Calculated properties

Q: What does r2SCAN+U give for SrFeP2O7 (space group P21/c)?
A: The formation enthalpy is -2.69 eV atom⁻¹.

In experiments on SrSO4 (Pnma), the formation enthalpy is -1450 kJ/mol, or -2.51 eV per atom (at 298 K).
Task: estimate the r2SCAN+rVV10 result for barite-type SrSO4.
Answer: formation enthalpy -2.49 eV atom⁻¹